First-principles data

skutterudite rhodium triantimonide, biaxially strained by -1.2% in the (001) plane by MACE-MPA-0 (machine-learned potential) -> volume per atom 25.2 Å3/atom; vs expt.: unstrained RhSb3 (Im-3): volume 24.59 Å³/atom (diffraction)
WSiC2 in P3m1 by r2SCAN -> density of states within about 0.2 eV of the Fermi energy 0.371 states/eV per atom
molybdenum diarsenide in C2/m, monoclinic by PBE -> density of states within about 0.2 eV of the Fermi energy 0.359 states/eV per atom
BaSrCa2Sn2 in Pmn21, +3.6% shear strain between [001] and [100] by PBEsol -> strain energy Es 3.633 meV/atom, shear stress component 0.917 GPa
ordered Sn₀.₅Ge₀.₅Sb₂Se₄ in Cm, monoclinic, biaxially strained by +1.5% in the (010) plane by PBEsol -> strain energy Es 2.434 meV/atom, mean biaxial stress (tension positive) 1.037 GPa
PtPd in Fd-3m, cubic by LDA (remark: doubtful) -> density of states within about 0.4 eV of the Fermi energy 1.529 states/eV per atom
ordered NiPtGe₀.₅Si₁.₅ in Pm, monoclinic, ε = +1.6% along [010], all other strain components zero by r2SCAN (remark: doubtful: the k-mesh, or the interpolation on it, may be too coarse) -> density of states within about 0.2 eV of the Fermi energy 0.278 states/eV per atom
Al₆Cu₂CoMn₃ in P4/mmm, tetragonal by PBEsol -> magnetization M 0.51 Bohr magnetons per atom
BiAlPd₄Y₄ in P4/m, tetragonal, uniaxial [100] strain of +1.5% by PW91 -> volume per atom 22.4 Å3/atom
B1 lanthanum monoarsenide, at 4 GPa by WC (remark: doubtful) -> density of states within about 0.2 eV of the Fermi energy 0.128 states/eV per atom
LaLuO3 in P3m1, +1.5% uniaxial strain along [11-20], other dimensions held by HSE06@PBE (remark: doubtful: the k-points may have missed a band edge, or a crossing of bands) -> calculated min. direct gap 6.335 eV; vs expt.: unstrained LaLuO3 (perovskite, Pnma): optical gap 5.6 eV
CoRu₂Nb in P4/mmm, tetragonal by MACE-MPA-0 (machine-learned potential) (remark: without LO-TO splitting) -> highest phonon wavenumber at q = 0 (without LO–TO splitting) 192 1/cm
Bi₄AgNd₂Li in P-4m2, tetragonal by PBE -> calculated density 9.189 g/cm^3, average nearest-neighbor distance ⟨dNN⟩ 3.121 Å, cell length a 4.601 Å, length of lattice vector c 10.58 Å, Bi-site bond length averaged over the 8 nearest neighbours 3.261 Å
ordered Ge₀.₇₅Sn₀.₂₅ in P6₃mc, hexagonal by r2SCAN -> calculated density 5.410 g/cm^3, average nearest-neighbor distance ⟨dNN⟩ 2.506 Å, cell length a 4.173 Å, length of lattice vector c 13.70 Å, Sn-site bond length averaged over the 4 nearest neighbours 2.613 Å
HfNbV2O8 in C2/m by PBE -> maximum local spin moment 1.428 Bohr magnetons
MgSn3O4 in P4mm by rVV10 -> calculated density 5.033 g/cm^3, average nearest-neighbor distance ⟨dNN⟩ 2.166 Å, cell length a 3.907 Å, length of lattice vector c 9.606 Å, Mg-site bond length averaged over the 4 nearest neighbours 2.004 Å
InAg in P3m1, trigonal by revPBE (remark: doubtful) -> density of states within about 0.2 eV of the Fermi energy 0.321 states/eV per atom
Na₂GeO₂ in P2₁2₁2₁, orthorhombic, at the lattice parameters of Na₂SnO₂ by PBEsol -> calculated energy band gap 2.51 eV
red copper oxide in R-3m, rhombohedral, uniaxial [1-100] strain of +2.4% by PBEsol -> mean ε_trans -1.291 %
tungsten triselenide in P4/nmm, tetragonal by PBE -> ΔHf 0.14 eV per atom
InB₃Al₂N₆ in P3m1, trigonal by PET-OMAD-S (machine-learned potential) -> volume per atom 8.9 Å3/atom
alpha-LiGaO2 in R-3m, -1.2% uniaxial strain along [11-20] by r2SCAN (remark: doubtful) -> directionally averaged hole effective mass (harmonic mean) 1.257 m₀
In₆ZnSiN₈ in P3m1, trigonal by PBE -> calculated energy band gap 0.00 eV
GaS, sheet, +6% uniaxial strain in its plane, at right angles to a shortest lattice vector by PBE -> electron affinity 4.43 eV
NiAs-type manganese monoselenide by r2SCAN -> maximum local spin moment 4.320 Bohr magnetons
MoVGeSi₃ in Amm2, orthorhombic by PET-OMAD-S (machine-learned potential) -> volume per atom 13.3 Å3/atom
B2 PdTi by optB88-vdW -> volume per atom 16.0 Å3/atom; vs expt.: volume 16.08 Å³/atom (diffraction)
MgMn in Pm-3m, cubic by PET-OMat-S (machine-learned potential) (remark: not the ground state; without LO-TO splitting) -> highest phonon wavenumber at q = 0 (without LO–TO splitting) 268 1/cm
ordered Ge₁.₅Si₁.₅N₄ in Cc, monoclinic, biaxially strained by +1% in the (001) plane by PBEsol -> cell length a 8.093 Å, unit-cell edge length b 14.01 Å, length of lattice vector c 5.742 Å, calculated density 4.226 g/cm^3, average nearest-neighbor distance ⟨dNN⟩ 1.766 Å, shortest bond length from N to its first coordination sphere 1.733 Å
K₂Ca₂AsBi in P4mm, tetragonal, at the lattice parameters of K₂Ca₂AsSb by GW (G0W0 from PBE) -> calculated energy band gap 1.40 eV
Cu2InAlO4 in P-3m1 by SevenNet-0 (machine-learned potential) (remark: without LO-TO splitting) -> highest phonon wavenumber at q = 0 (without LO–TO splitting) 741 1/cm
GeHfO4 in F-43m by r2SCAN+D3(BJ)-ATM -> lowest ω_opt(Γ) (< 0 if imaginary) -32.37 1/cm, ε∞ (isotropic average) 2.213, long-wavelength index of refraction (isotropic average) 1.488, Δn (ne − no) 0.000